Calculated properties

[TASK] silver aluminum disulfide (#156): theoretical lowest direct bandgap = 3.196 eV; vs experiment: AgAlS2 (I-42d): band gap = 3.13 eV (single crystal, room-temperature gap)
[AM05] CsLiHgTe2 (#119): theoretical lowest direct bandgap = 1.029 eV
[GW (G0W0 from r2SCAN)] Sr2HgAsSb (#36): theoretical lowest direct bandgap = 0.435 eV
[HSE06] Ti2N2S (#36): theoretical lowest direct bandgap = 2.254 eV
[HSE06+D3(BJ)] C4H3BrN2 (#14), at 1 GPa: theoretical lowest direct bandgap = 4.502 eV
[PBE0-1/3] SrHOI (C2/m): theoretical lowest direct bandgap = 6.292 eV
[B3LYP] SnGeSSe (P21/m), +1% biaxial strain in the (001) plane: theoretical lowest direct bandgap = 2.297 eV
[r2SCAN+rVV10] BP (P63/mmc), +0.75% biaxial strain in the (0001) plane: theoretical lowest direct bandgap = 1.043 eV; vs experiment: BP (F-43m): smallest direct gap = 4.25 eV (film, photo- and electroreflectance)
[DD-PBE0] Cd3HgS4 (Amm2): theoretical lowest direct bandgap = 1.617 eV, median photon energy of the optical transitions = 6.206 eV
[HSE06] Mg2AlSbN4 (#31): theoretical lowest direct bandgap = 3.153 eV, hole effective mass (harmonic mean over directions) = 1.322 m_0
[HSE06] MgHg3TeSe3 (#8): theoretical lowest direct bandgap = 0.409 eV
[HSE06] Ba4Zn2PNAs2 (#6): theoretical lowest direct bandgap = 1.187 eV
[mBEEF] LiLuCl4 (#88): theoretical lowest direct bandgap = 5.697 eV
[HSE06+D3] HfSn2Se6 (#148): theoretical lowest direct bandgap = 1.263 eV
[HSE06] Sc2In3Ga2N7 (#107), at 6 GPa: theoretical lowest direct bandgap = 1.644 eV
[LC-ωPBE] COSe (#160), at the lattice parameters of COS: theoretical lowest direct bandgap = 10.56 eV